hexagonal ZrNiAl in P-62m, no. 189 | PBE | volume: 16.1 Å^3/atom
BP in P63/mmc | rev-vdW-DF2 | lowest zone-center optical phonon frequency (negative if imaginary): 45.82 cm⁻¹
orthorhombic Li2CoCl4 in Cmmm, no. 65, Cu_Co, 1 in 4 | MACE-MPA-0 (machine-learned potential) | energy of substitution: 0.21 eV
trigonal Hf3ZrS8 in P-3m1, no. 164, neutral H_i, 36-atom cell, from the pure elements | rVV10 | formation energy E_f: 0.83 eV
marcasite-type RuAs2(100) surface, 13.7 Å film | PBE | specific surface energy: 1.96 J/m2
cubic double perovskite Sr2MgWO6 | PBE | compression modulus: 131 GPa
monoclinic WMo2(010) surface in C2/m, no. 12, 8.9 Å film | PBEsol | electron work function: 4.82 eV
ZrTi5N6 in C2/m, neutral Ti vacancy (site 2 of 3), 36-atom cell, from the pure elements | MACE-MPA-0 (machine-learned potential) | formation energy E_f: 3.77 eV
marcasite FeTe2 in Pnnm | HSEsol | calculated E_gap: 1.09 eV; vs experiment: band gap = 0.92 eV (marcasite, polycrystal, thermal gap, from data above 600 K)
cubic Ag2O in Pn-3m, (111) surface, 5.4 Å film | PET-MAD-S 1.6 (machine-learned potential) | specific surface energy: 0.69 J/m2
CdZnTe2 in I-42d, (110) surface, 4.4 Å film | PBE | ionization potential: 5.46 eV
β-Si3N4(0001) surface, 4.4 Å film | LDA | ionization potential: 6.10 eV
triclinic Sn2Ge3Si3 in P1, no. 1, neutral V_Si (site 1 of 3), 32-atom cell, from the pure elements | PET-OMat-S (machine-learned potential) | formation energy E_f: 1.45 eV
naumannite (Ag2Se), (001) surface plane, 11.5 Å film | PBEsol | electron work function: 5.01 eV
S in P3221 | HSE06@PBE | calculated widest DOS gap near the Fermi level EF: 3.575 eV | calculated energy of the lowest unoccupied state relative to the highest occupied state: 3.575 eV; vs experiment: S (Fddd): band gap = 2.6 eV (300 K)
orthorhombic Fe3NiB2(110) surface in Fmm2, no. 42, 5.4 Å film | PBEsol | electron work function: 4.50 eV
L10 TiGa | PET-MAD-S 1.6 (machine-learned potential) | E_f: -0.54 eV atom⁻¹
Ge7Si3 in R3m, neutral Ge-on-Si antisite (site 3 of 3), 40-atom cell | HSE06 | calculated widest DOS gap near the Fermi level EF: 0.967 eV | calculated energy of the lowest unoccupied state relative to the highest occupied state: 0.967 eV
hexagonal BN in P-6m2, no. 187, neutral V_B (site 1 of 2), 48-atom cell, B-rich | LDA (remark: doubtful: it includes the strain energy of another functional's geometry) | formation energy E_f: 10.65 eV
K2AgAs in Cmcm | PBE | volume: 30.8 Å^3/atom; vs experiment: K2AgAs (C2221): volume = 29.86 Å³/atom (diffraction)
Pt4Ni3 in Cm | PBEsol | length of lattice vector a: 11.40 Å | lattice parameter b: 2.691 Å | c-axis lattice parameter: 6.487 Å | conventional unit cell angle β: 110.9 degrees
monoclinic Bi3SbTe6 in Pm, no. 6, two-dimensional crystal, 2 layers | PBE+D3 (remark: doubtful) | E_vac − E_CBM: 3.79 eV
ZrTa3C4 in Pm-3m | PBE (remark: doubtful) | mean density of states in a window of roughly ±0.4 eV centred on EF: 0.318 states/eV per atom
rhombohedral HgZn4Se3Te2(11-20) surface in R3m, no. 160, 8.3 Å film | r2SCAN | specific surface energy: 0.21 J/m2